1. Sc3C4 (space group I4/m): GGA-PBEsol formation energy -0.44 eV/atom
2. CuGe3N4 (space group Aea2): HSE computed least direct gap 1.84 eV
3. 1T-titanium diselenide: r²SCAN+D4 volume 22.3 Å³/atom; vs observed: volume = 21.80 Å³/atom (diffraction)
4. Bi2Ti2O7 (bismuth pyrotitanate) (space group Ima2), (121) surface plane: r²SCAN surface energy 0.74 J/m2
5. Ir4BaB4 (space group P42/n): r²SCAN bulk modulus 219 GPa
6. AgCuP4 (111) surface (space group P-1): r²SCAN surface energy 0.63 J/m2
7. FeTeSe (011) surface (space group Pmn21), ISPIN = 1: r²SCAN+rVV10 (remark: may be polar) surface energy 1.28 J/m2
8. ordered Sr0.75Ca0.25O (space group Pm-3m): r²SCAN density 4.64 g/cm³, energy above competing phases 37 meV/atom, cohesive energy 5.35 eV/atom
9. PtCuF4 (space group P-1): r²SCAN+U largest atomic moment 0.62 μB, magnetisation 0.11 T, size of the spin polarisation at Fermi level 82 %, lead of parallel spins over the best other order 4 meV per magnetic atom
10. Sc2TiN3 (space group P-3m1): r²SCAN net magnetic moment 0.00 μB/atom
11. Co2PtAl3 (space group P-3m1), (01-12) surface: r²SCAN work function 4.85 eV
12. MgSb2 (space group Immm): r²SCAN+rVV10 density 5.73 g/cm³, energy above competing phases 140 meV/atom, cohesive energy 2.60 eV/atom, states at Fermi level 0.37 per eV per atom
13. Sn2TeSe (space group P21): HSE computed band gap 0.98 eV
14. Ta3B4 (space group Immm): r²SCAN with the coupling to phonons Sommerfeld coefficient γ in r2SCAN 5.43 mJ/(mol K²)
15. PbSn2O6 (space group Pbcn): HSE computed least direct gap 1.86 eV, computed band gap with spin-orbit coupling 1.88 eV
16. ZnCu2GeO4 (space group P2/m): HSE computed band gap 2.10 eV